Computed values

* rhombohedral Co$_{10}$MoTi in No. 148: EAM (force field) cell volume per atom 12.0 A^3/atom
* trigonal ZnMgS$_{2}$ in No. 156: rSCAN cell volume per atom 21.0 A^3/atom
* Pd8AgGe2 in C2/m: r2SCAN meta-GGA cell volume per atom 15.3 A^3/atom
* tetragonal HfSr$_{2}$O$_{4}$ in No. 139, at 15 GPa: r2SCAN meta-GGA cell volume per atom 13.9 A^3/atom
* trigonal InSb$_{4}$Te$_{7}$ in No. 164: r2SCAN+rVV10 cell volume per atom 32.3 A^3/atom
* MgTiSi2O7 in C2: DFT (PBEsol) cell volume per atom 10.8 A^3/atom
* orthorhombic Pb$_{2}$Cd$_{2}$SeTe$_{3}$ in No. 38: r2SCAN meta-GGA cell volume per atom 39.4 A^3/atom
* Ag2SiSe3 in Cc, at 3 GPa: PET-MAD-S 1.6 (machine-learned potential) cell volume per atom 22.2 A^3/atom
* Mg3Sn3Se2Te4 in C2/m: r2SCAN meta-GGA cell volume per atom 28.1 A^3/atom
* triclinic C$_{8}$H$_{6}$O$_{4}$S$_{2}$W in No. 2: rVV10 cell volume per atom 13.2 A^3/atom; vs expt.: volume 13.60 Å³/atom (100 K, diffraction)
* orthorhombic N$_{2}$O in No. 62: rev-vdW-DF2 cell volume per atom 15.3 A^3/atom
* tetragonal HgBaAsF in No. 129: PET-MAD-S 1.6 (machine-learned potential) cell volume per atom 23.6 A^3/atom